{"formula": "RuB", "sg": "P-6m2", "xc": "DFT-r2SCAN", "mean atomic volume [Å³ per atom]": 10.1}
{"formula": "V4MnN5", "sg": "R3m", "xc": "DFT-r2SCAN", "mean atomic volume [Å³ per atom]": 8.5}
{"formula": "BiRb3", "sg": "P6_3/m", "xc": "DFT-r2SCAN", "mean atomic volume [Å³ per atom]": 61.6}
{"formula": "Th2MnN3", "sg": "Immm", "xc": "DFT-r2SCAN", "mean atomic volume [Å³ per atom]": 14.4}
{"formula": "VClF2", "sg": "Cc", "xc": "r2SCAN+U", "mean atomic volume [Å³ per atom]": 15.4}
{"formula": "ordered Rb0.2K0.8Cl", "sg": "Pmmn", "xc": "r2SCAN+rVV10", "mean atomic volume [Å³ per atom]": 33.7}
{"formula": "Mn4ZrSc", "sg": "P-3m1", "xc": "DFT-r2SCAN", "mean atomic volume [Å³ per atom]": 16.8}
{"formula": "PtSr2", "sg": "Pa-3", "xc": "DFT-PBE", "mean atomic volume [Å³ per atom]": 35.4}
{"formula": "Ir2OsSc", "sg": "P4/mmm", "xc": "DFT-r2SCAN", "mean atomic volume [Å³ per atom]": 15.1}
{"formula": "CoO2", "sg": "I4/m", "experiment": "CoO2 (Cm): volume = 10.12 Å³/atom (diffraction)", "xc": "r2SCAN+rVV10", "mean atomic volume [Å³ per atom]": 10.2}
{"formula": "LaBaKI6", "sg": "Fdd2", "xc": "DFT-r2SCAN", "mean atomic volume [Å³ per atom]": 57.2}
{"formula": "MnNiRb2Br6", "sg": "P4/mbm", "xc": "r2SCAN+U+rVV10", "mean atomic volume [Å³ per atom]": 28.2}